Crystal  Space group  Method  Theoretical band-gap energy [eV]  experimental value
Al₂NbTi₃  I4/mmm  r²SCAN  0.00  -
KAsF6  P-31c  HSE06  8.47  -
IrNaB  P6₃/mmc  r²SCAN  0.00  -
ordered Na₀.₅Li₀.₅BeAs  P3̄m1  r²SCAN  1.71  -
NbPaBaO₆  P6₃22  r²SCAN  3.78  -
TaLiRb₂O₄  P2/c  HSE06  5.37  -
Na2CoS2  Ibam  HSE06  3.34  -
Rh₁₂Fe₃Ce  P4/mmm  r²SCAN  0.00  -
SiHBr₃  P6₃  HSE06+D3  5.90  -
cubic cesium titanium iodide  -  HSEsol  1.78  optical gap 1.02 eV (powder, indirect optical onset)
ScCrO₄H₂  Fdd2  HSE06  4.68  -
K3I3F10  Cmmm  GGA-PBE  2.61  -